r²SCAN predicts that Li4Eu3Sb4 (Immm) has a bulk modulus B of 39 GPa.
r²SCAN gives FeO3F2 (P63/mmc) a D_calc of 2.70 g/cm3 and a cohesive energy (E_coh) of 3.01 eV atom⁻¹.
r²SCAN predicts that As2 Ba1 Co1 Mn1 (P4/mmm, #123) has a total magnetic moment per atom of 0.15 μ_B/atom.
r²SCAN gives B4 Ir4 La1 (P42/n, #86) a formation energy from the elements of -0.64 eV atom⁻¹.
r²SCAN gives Li1 N4 Ta3 (Pmma, #51) a formation energy from the elements of -1.36 eV atom⁻¹.
r²SCAN gives B6 Hf2 Ti1 (P6/mmm, #191) a calculated band-gap energy of 0.00 eV.
r²SCAN gives Hg3O(SO4) (C2) a total magnetic moment per atom of 0.00 μ_B/atom.
r2SCAN+rVV10 gives Be2 Ni3 Sb2 (R-3m, #166) a mean atomic volume of 14.4 A^3/atom.
HSE06 gives Ca2AgZn2P3 (P63/mmc) a calculated band-gap energy of 0.31 eV.
HSE06 predicts that ordered Ga0.25Al0.75N (P3m1, #156) has a calculated minimum direct band gap of 4.70 eV. In the lab, Ga0.25Al0.75N (alloy, wurtzite, P63mc) shows a band gap of 5.25 eV (film, 300 K, deep-UV photoluminescence).
PBE predicts that B6 Ra1 (Pm-3m, #221) (no spin) has a bulk modulus B of 142 GPa.
r²SCAN predicts that Ge1 Li6 S1 (I41/amd, #141) has a mean atomic volume of 14.1 A^3/atom.
PBE gives magnesium hydroxychloride (Mg(OH)Cl) (P63mc, #186) (no spin) a formation energy from the elements of -1.81 eV atom⁻¹. Measurements on Mg(OH)Cl (phase not stated) find a formation enthalpy of -191.3 kcal/mol, or -2.074 eV/atom (298 K).
r2SCAN+U gives Na3Cr5O8 (P63/mmc) (remark: the magnetic order is undecided) a total magnetic moment per atom of 0.00 μ_B/atom.
r²SCAN gives Be1 Ru1 (P63/mmc, #194) a mean atomic volume of 10.7 A^3/atom.
r²SCAN gives Na2Co2O5 (Ccc2) a maximum local magnetic moment of 2.68 μ_B, a magnetization of 0.00 T and a ferromagnetic stabilization energy relative to the lowest competing magnetic order of -574 meV per magnetic atom.